First-principles data

[GGA-PBEsol] MgGeSbAs (space group P1): ΔHf = -0.1 eV per atom
[WC] Rh3Zn2Sb (space group P-3m1): DOS within ~0.2 eV of EF = 0.579 states/eV per atom
[optB88-vdW] SrAu4Bi4 (space group I4/m): DOS within ~0.2 eV of EF = 0.351 states/eV per atom
[HSEsol] AgGa2PSe2 (space group I-4m2): calculated band-gap energy = 1.2 eV
[HSE06] Ni5Li2Sn (space group I4/mmm): calculated band-gap energy = 0.0 eV
[HISS] SmNiSi (space group I41md): volume per atom = 19 Å3/atom
[MACE-MPA-0 (machine-learned potential)] TiZr3SiGe (space group P-6m2): volume per atom = 18 Å3/atom
[TM] BeO2 (space group Pa-3): calculated minimum vertical band gap = 4.450 eV
[HSE12s] Ta3NbW2Co2 (space group Pmm2) (remark: doubtful: a missing or small moment may come from starting with too little spin, or none): volume per atom = 16 Å3/atom
[LDA] TiTa3 (space group Fm-3m): volume per atom = 17 Å3/atom
[r²SCAN] Sn2Cd3S3Se2 (space group R3m): CBM effective mass = 0.64 m0
[LDA] Ti3CrB4 (space group R-3m): DOS within ~0.2 eV of EF = 0.417 states/eV per atom
[CHGNet 0.3.0 (machine-learned potential)] Hf2Ti4NiSb (space group Pm), -0.8% (100) biaxial strain: total energy per atom referenced to zero strain = 1.617 meV/atom, mean in-plane normal stress in the tension-positive convention = -1.798 GPa
[PBEsol+SOC] CoNi (space group Pmma), at 20 GPa: DOS within ~0.2 eV of EF = 1.010 states/eV per atom, largest local magnetic moment (spin contribution) = 1.621 μ_B, maximum absolute local orbital moment = 0.064 μ_B; vs experiment: CoNi (alloy, Fm-3m) at ambient pressure: ordered moment 1.8 μB (for Co, neutron diffuse scattering)
[r²SCAN] Ga5PAs2Sb2 (space group I-4m2): single-crystal elastic constant C13 = 45.43 GPa, single-crystal elastic constant C33 = 106.3 GPa, single-crystal elastic constant C44 = 51.59 GPa, Poisson's ratio (Voigt–Reuss–Hill average) = 0.234, HV (empirical estimate) = 6.345 GPa, longitudinal wave speed cL in a polycrystal = 4.816 km s⁻¹
[MVS] VPd3 (space group P63/mmc), +1.5% (0001) biaxial strain: net magnetic moment μ = 0.4 μB per atom
[vdW-DF3-opt1] Sr3Mg2Sb4 (space group C2/m): DOS within ~0.2 eV of EF = 0.167 states/eV per atom
[HSE06] LaPS (space group Pnma), +3% uniaxial strain along [100]: maximum first-shell bond length around sulfur = 3.078 angstrom, strain averaged over the two transverse directions = -0.569 %
[MN15-L] Na3Ag3Zn2NiO6 (space group P31m) (remark: doubtful: the average over energy may be far from the value at the Fermi level itself, and can even change the other way): DOS within ~0.4 eV of EF = 0.184 states/eV per atom
[r²SCAN] Ga6N4PAs (space group P3m1): single-crystal elastic constant C44 = 65.16 GPa, Poisson's ratio (Voigt–Reuss–Hill average) = 0.254, HV (empirical estimate) = 11.57 GPa, longitudinal wave speed cL in a polycrystal = 6.457 km s⁻¹, transverse wave speed cT in a polycrystalline solid = 3.707 km s⁻¹, θD^el = 503.9 K
[r2SCAN-L] ZrMn2Zn3 (space group P4/mmm): calculated band-gap energy = 0.0 eV
[r²SCAN] NpCuPO (space group P4/nmm), uniaxial strain ε = +2.4% along [001]: DOS within ~0.2 eV of EF = 0.468 states/eV per atom, spin polarization ratio near the Fermi energy = 89.68 %, largest local magnetic moment (spin contribution) = 3.176 μ_B
[optB88-vdW] Mn2Pt3 (space group I4/mmm) (remark: not the ground state): net magnetic moment μ = 1.7 μB per atom
[HSE06+D3] PbF4 (space group C2/c) (remark: doubtful: two programs disagree under rev-vdW-DF2): unit-cell edge length c = 7.154 angstrom